## CdHgS2 [No. 156], +2% [0001] uniaxial strain
Stillinger-Weber (force field) results
remark: without LO-TO splitting
maximum zone-center phonon frequency (no LO-TO splitting): 367 cm⁻¹

## CoRh [No. 187]
PBEsol results
remark: without LO-TO splitting
maximum zone-center phonon frequency (no LO-TO splitting): 281 cm⁻¹

## PbSnO2 [P4/nmm], +0.8% biaxial strain in the (001) plane
PBE+D3(BJ) results
remark: without LO-TO splitting
maximum zone-center phonon frequency (no LO-TO splitting): 473 cm⁻¹

## MgAgPO4 [Cmcm]
MACE-MPA-0+D3(BJ) (machine-learned potential) results
remark: without LO-TO splitting
maximum zone-center phonon frequency (no LO-TO splitting): 1046 cm⁻¹

## cubic O3SrTi [No. 221], +2% [110] uniaxial strain
PBEsol results
remark: without LO-TO splitting
maximum zone-center phonon frequency (no LO-TO splitting): 534 cm⁻¹
observed: unstrained O3SrTi (cubic perovskite, Pm-3m): highest zone-centre phonon 546 cm⁻¹ (earlier experimental reports)

## ClO4Rb [No. 216]
PBEsol+D3(BJ) results
remark: without LO-TO splitting
maximum zone-center phonon frequency (no LO-TO splitting): 1042 cm⁻¹

## C [Fd-3m], +3% biaxial strain in the (110) plane, other dimensions held
PBEsol+D3(BJ) results
remark: without LO-TO splitting
maximum zone-center phonon frequency (no LO-TO splitting): 1285 cm⁻¹
observed: unstrained C (diamond, Fd-3m): highest zone-centre phonon 1332 cm⁻¹ (single crystal, Raman)

## rock-salt FK
LDA results
remark: without LO-TO splitting
maximum zone-center phonon frequency (no LO-TO splitting): 214 cm⁻¹
observed: highest zone-centre phonon 185.8 cm⁻¹

## GaInSe2 [No. 187]
PBE+D3 results
remark: without LO-TO splitting
maximum zone-center phonon frequency (no LO-TO splitting): 283 cm⁻¹

## Al2AsP [No. 115]
RPBE results
remark: without LO-TO splitting
maximum zone-center phonon frequency (no LO-TO splitting): 397 cm⁻¹

## CrN6Nb3Ti2 [No. 8]
PET-OMat-S (machine-learned potential) results
remark: without LO-TO splitting
maximum zone-center phonon frequency (no LO-TO splitting): 604 cm⁻¹

## GeSn [No. 12], biaxially strained by +0.75% in the (001) plane
PET-OMAD-S (machine-learned potential) results
remark: without LO-TO splitting
maximum zone-center phonon frequency (no LO-TO splitting): 157 cm⁻¹

## Sc6InN7 [Immm]
PET-MAD-S 1.6 (machine-learned potential) results
remark: without LO-TO splitting
maximum zone-center phonon frequency (no LO-TO splitting): 655 cm⁻¹

## GaInPSb [No. 25], biaxially strained by +1.6% in the (010) plane
PBEsol results
remark: without LO-TO splitting
maximum zone-center phonon frequency (no LO-TO splitting): 293 cm⁻¹

## O2Sn [No. 152]
PBEsol results
remark: without LO-TO splitting
maximum zone-center phonon frequency (no LO-TO splitting): 752 cm⁻¹
observed: O2Sn (rutile, P42/mnm): highest zone-centre phonon 777 cm⁻¹ (single crystal, B2g mode)

## BiLiO3 [No. 167]
MACE-MPA-0 (machine-learned potential) results
remark: without LO-TO splitting
maximum zone-center phonon frequency (no LO-TO splitting): 635 cm⁻¹